Calculated properties

* AlGaN2 (aluminum gallium nitride) (P3m1): DFT-PBEsol electron effective mass 0.23 m_e
* K2TaNbO6 (P4/mmm), +2.4% shear strain between [100] and [001]: DFT-PBEsol mean distance to the nearest neighbour 2.150 Å, shortest distance from Ta to its first shell of neighbours 1.994 Å, longest distance from Ta to its first shell of neighbours 1.997 Å
* Mg2SeTe (R3m): DFT-PBEsol volume 30 Å³/atom
* fluorite-type CoSi2 (Fm-3m): DFT-r2SCAN volume 13 Å³/atom [observed: volume = 12.87 Å³/atom (diffraction)]